Crystal	Space group	Case	Theory	Remark	Result	measured
Sn2HfGeN4	Cm, #8	-	DFT (PBEsol)	-	lowest optical phonon at the zone centre (negative if imaginary) 79.93 cm⁻¹; mean electronic relative permittivity 9.817; long-wavelength refractive index (mean over directions) 3.133	-
ErFe2Si2	I4/mmm, #139	(001) in-plane biaxial strain of +1%	MS-B86bl	doubtful	density of states within about 0.2 eV of the Fermi level 1.498 states/eV per atom	-
GeF4	I-43m, #217	at p = 4 GPa	vdW-DF-cx	without LO-TO splitting	highest zone-center phonon frequency 708 cm-1	-
Ti2Rh2SbAs	P-4m2	-	RPA@r²SCAN	-	formation energy -0.88 eV/atom	-
Au2CdI4	P-42m	on the lattice of Ag2CdI4	hybrid DFT (HSE06)	-	calculated smallest direct gap 1.863 eV	-
TaPt2	Immm, #71	shear strain of +2.4% between the [100] and [010] directions	DFT (PBEsol)	without LO-TO splitting	highest zone-center phonon frequency 173 cm-1	-
LiIO3	P63	-	PBEsol+D3(BJ)	-	calculated smallest direct gap 3.793 eV	-
BeZnS2	R3m, #160	(0001) in-plane biaxial strain of -0.8%	MACE-MPA-0 (machine-learned potential)	-	volume 17.1 Å³/atom	-
Zn2OSe	P3m1, #156	at p = 1 GPa	DFT (LDA)	-	lowest optical phonon at the zone centre (negative if imaginary) 50.59 cm⁻¹	-
SrMg2As2	I4/mmm	-	PBEsol+D3(BJ)	-	formation energy -0.87 eV/atom	-
NiAs-type NbS	-	-	LAK	-	volume 16.4 Å³/atom	volume 15.42 Å³/atom (diffraction)
B2AsP	P-4m2, #115	-	GFN1-xTB (tight binding)	-	volume 12.5 Å³/atom	-
In3GaS4	R3m, #160	using the In3GaSe4 cell parameters	MACE-MPA-0+D3(BJ) (machine-learned potential)	without LO-TO splitting	highest zone-center phonon frequency 280 cm-1	-
Si2C3	I-4m2, #119	at p = 5 GPa	hybrid DFT (HSE06)	-	calculated band gap 2.08 eV	-
Ca2Cu2PAs	P-6m2	+1.6% uniaxial strain along [1-100]	DFT (r2SCAN)	-	energy relative to the unstrained cell 2.410 meV/atom; uniaxial stress, positive in tension 2.569 GPa	-
Cd3SnSe4	I-42m, #121	-	DFT (r2SCAN)	-	lowest optical phonon at the zone centre (negative if imaginary) 32.42 cm⁻¹; mean electronic relative permittivity 7.204; long-wavelength refractive index (mean over directions) 2.684	-
ScCd3AlO6	R3m, #160	at p = 12 GPa	TASK	-	calculated band gap 1.78 eV	-
AcLuS3	Cmcm	-	OFR2	-	volume 24.0 Å³/atom	-
BAl4As4Sb	Imm2, #44	-	DFT (PBEsol)	-	calculated smallest direct gap 0.343 eV	-
PbCdSSe	P63mc	-	DFT (PBEsol)	-	volume 31.3 Å³/atom	-
Bi3Sb2Se	P-3m1, #164	-	HSEsol	-	calculated band gap 0.00 eV	-
2H-WS2	P63/mmc, #194	at p = 4.5 GPa	r²SCAN+D3(BJ)	-	lattice constant a 3.135 Å; lattice constant c 11.83 Å; density 8.178 g/cm³; mean distance to the nearest neighbour 2.392 Å; shortest distance from S to its first shell of neighbours 2.392 Å; longest distance from S to its first shell of neighbours 2.392 Å	WS2 (C7, P63/mmc) at ambient pressure: density 7.5 g/cm³; WS2 (P63/mmc) at ambient pressure: a = 3.159 Å (synchrotron powder XRD)
Ti4RhPd	P4/mmm, #123	-	DFT (r2SCAN)	without LO-TO splitting	highest zone-center phonon frequency 329 cm-1	-
Y2RuPtZn	Imm2, #44	-	hybrid DFT (HSE06)	-	density of states within about 0.2 eV of the Fermi level 0.418 states/eV per atom; shear modulus (Hill average) 37.77 GPa; Young's modulus (Hill average) 102.0 GPa; Poisson's ratio (Hill average) 0.351; longitudinal speed of sound in a polycrystal 4.303 km/s; transverse speed of sound in a polycrystal 2.063 km/s	-
RbBrF2	R-3m, #166	(0001) in-plane biaxial strain of -1.5%	hybrid DFT (HSE06)	-	lowest optical phonon at the zone centre (negative if imaginary) 71.60 cm⁻¹	-
Pb4CGe3	P-4m2	-	DFT (PBEsol)	without LO-TO splitting	highest zone-center phonon frequency 372 cm-1	-
TaNb3VN5	P3m1, #156	-	DFT (PBEsol)	doubtful	phonon-limited resistivity at 300 K 36.5 μΩ cm	-
Nb2GaSb3	P-4m2, #115	-	hybrid DFT (HSE06)	-	volume 20.1 Å³/atom	-
Na2NiZnO4	P2/m	+2.4% uniaxial strain along [100]	DFT (r2SCAN)	without LO-TO splitting	highest zone-center phonon frequency 565 cm-1	-
YNiHgGe2	I-4m2, #119	-	DFT (PBEsol)	-	density of states within about 0.2 eV of the Fermi level 0.255 states/eV per atom; shear modulus (Hill average) 29.99 GPa; Young's modulus (Hill average) 82.01 GPa; elastic constant C11 142.8 GPa; elastic constant C12 75.99 GPa; elastic constant C13 82.90 GPa	-
FePtNi10	C2/m, #12	[010] axis strained uniaxially by -2.4%	r²SCAN+rVV10	-	density of states within about 0.4 eV of the Fermi level 0.947 states/eV per atom; spin polarisation near the Fermi level -69.82 %; largest spin moment on one atom 3.244 μB	-
MgHgZn2Se4	P-4m2, #115	-	hybrid DFT (HSE06)	-	calculated band gap 1.66 eV	-